| Compound | Symmetry | Case | Method | Remark | Result | lab value |
|---|---|---|---|---|---|---|
| LiCuSb2S4 | Pm, monoclinic | - | r²SCAN | - | total magnetic moment per atom 0.00 μB/atom | - |
| Al7TiV7BO28 | P1 | - | HSE | - | computed smallest direct band-gap energy Eg,dir 2.38 eV; mass per unit volume 3.60 g/cm^3; energy above the lowest-energy combination of other phases 68 meV/atom | - |
| FeCo3C2 | Pm, monoclinic | - | r²SCAN | - | K0 228 GPa | - |
| rutile magnesium difluoride | P4_2/mnm, tetragonal | - | r2SCAN+rVV10 | - | G 55 GPa; modulus of elasticity 141 GPa | shear modulus = 53.9 GPa, Young's modulus = 114.37 GPa (ceramic, Irtran 1, hot-pressed) |
| Zr3Ta8C7 | P-3m1 | - | r²SCAN | - | intrinsic resistivity at 300 K 16.4 μΩ cm | - |
| W2CoSn(001) | P4/nmm, tetragonal | - | r²SCAN | - | electron work function 4.92 eV | - |
| Nd4PoTe5 | Pmc2_1, orthorhombic | - | r2SCAN+rVV10 | 4f moments left out | total magnetic moment per atom 0.00 μB/atom | - |
| rocksalt cobaltous oxide | Fm-3m, cubic | - | r²SCAN | - | heat of formation -1.07 eV atom⁻¹ | formation enthalpy = -238.5 kJ/mol, or -1.236 eV/atom (rock salt, powder, 298.15 K, combustion calorimetry) |
| In2(CN2)3 | R-3c, rhombohedral | - | r²SCAN | - | mass per unit volume 3.75 g/cm^3; energy above the lowest-energy combination of other phases -2 meV/atom; E_coh 5.17 eV atom⁻¹ | - |
| V3As2O9 | P4bm, tetragonal | - | r2SCAN+U | - | mass per unit volume 4.04 g/cm^3 | - |
| Ti2PSe2 | P63/mmc | (0001) surface | r²SCAN | - | electron work function 5.48 eV | - |
| Na7Fe9O18(001) | P-1, triclinic | - | r2SCAN+U+rVV10 | - | surface energy per unit area 0.36 J/m^2 | - |